{"compound": "NiAs-type chromium antimonide", "space_group": "P6_3/mmc", "system": "spins alternating (10-10) planes", "method": "DFT-PBEsol", "average DOS within approximately ±0.4 eV of the Fermi level [states/eV per atom]": 0.729, "maximum site-projected spin moment [Bohr magnetons]": 2.663, "energy referenced to the state obtained from a ferromagnetic (FM) initial guess [meV per Cr atom]": 101.6, "measured": "CrSb (P63/mmc): ordered moment 2.48 μB (single crystal, for Cr, 1.5 K, single-crystal neutron diffraction)"}
{"compound": "CrPt2CoO4", "space_group": "P-1", "method": "DFT-PBEsol", "average DOS within approximately ±0.4 eV of the Fermi level [states/eV per atom]": 0.261, "maximum site-projected spin moment [Bohr magnetons]": 2.163}
{"compound": "GaP2N3", "space_group": "Cmcm", "method": "r2SCAN+rVV10", "average DOS within approximately ±0.4 eV of the Fermi level [states/eV per atom]": 0.248}
{"compound": "VMnFe4", "space_group": "P-6m2", "system": "+3% biaxial strain in the (0001) plane", "method": "DFT-PBEsol", "remark": "doubtful: the average over energy may be far from the value at the Fermi level itself, and can even change the other way", "average DOS within approximately ±0.4 eV of the Fermi level [states/eV per atom]": 1.329, "spin polarization near the Fermi level [%]": -1.30}
{"compound": "PdNiGeSi", "space_group": "Pm", "system": "-1% uniaxial strain along [100]", "method": "DFT-PBEsol", "average DOS within approximately ±0.4 eV of the Fermi level [states/eV per atom]": 0.281, "total energy per atom referenced to zero strain [meV atom⁻¹]": 0.601, "σ_uniaxial (tensile > 0) [GPa]": -1.433}
{"compound": "K3NaCu4Mo4N8", "space_group": "I-4m2", "system": "at 1.5 GPa", "method": "RPBE", "average DOS within approximately ±0.4 eV of the Fermi level [states/eV per atom]": 0.566}
{"compound": "AuAg9In2", "space_group": "Cmmm", "system": "at 12 GPa", "method": "DFT-r2SCAN", "average DOS within approximately ±0.4 eV of the Fermi level [states/eV per atom]": 0.266}
{"compound": "tin", "space_group": "Imma", "method": "DFT-PBE", "average DOS within approximately ±0.4 eV of the Fermi level [states/eV per atom]": 0.516}
{"compound": "TaW5N6", "space_group": "Pm", "method": "optB88-vdW", "average DOS within approximately ±0.4 eV of the Fermi level [states/eV per atom]": 0.459}
{"compound": "KCo2Mg9", "space_group": "P6/mmm", "method": "DFT (LDA)", "average DOS within approximately ±0.4 eV of the Fermi level [states/eV per atom]": 0.693, "maximum site-projected spin moment [Bohr magnetons]": 0.000}
{"compound": "HfMn6Sn4Ge2", "space_group": "P6/mmm", "method": "SCAN", "average DOS within approximately ±0.4 eV of the Fermi level [states/eV per atom]": 0.463, "spin polarization near the Fermi level [%]": -12.30, "maximum site-projected spin moment [Bohr magnetons]": 2.587}
{"compound": "Ti2Pt2SSe7", "space_group": "P3m1", "system": "+1.8% shear strain between [1-100] and [11-20]", "method": "PBE+D3(BJ)", "average DOS within approximately ±0.4 eV of the Fermi level [states/eV per atom]": 0.329, "total energy per atom referenced to zero strain [meV atom⁻¹]": 0.957, "shearing stress (τ) [GPa]": 0.831}